Calculated properties

| Compound | Space group | Case | Method | Remark | Result | experimental value |
|---|---|---|---|---|---|---|
| trigonal Ge2SbGaSe5 | P3m1 | - | SCAN | doubtful: the gap is so narrow that the bands may be crossed or inverted | computed minimum vertical band gap 0.458 eV | - |
| cubic Y3Au3Sb4 | I-43d | ε_biax = +2.4% in the (001) plane | r2SCAN | - | directional harmonic mean hole mass ⟨1/m_h*⟩⁻¹ 0.809 m0; strain energy per atom 12.52 meV atom⁻¹; mean in-plane stress (negative in compression) 3.326 GPa | - |
| MnTiO3-II | - | - | PBE | not the ground state | total magnetic moment per atom 1.0 Bohr magnetons per atom | - |
| tetragonal LaOBiSe2 | P4/nmm | - | PBE+D3(BJ) | - | density ρ 7.023 g/cm^3; average nearest-neighbor distance 2.602 Å; lattice parameter a 4.111 Å; length of lattice vector c 14.60 Å; mean first-shell distance at the Se site 2.885 Å | a = 4.157, c = 14.107 Å (powder) |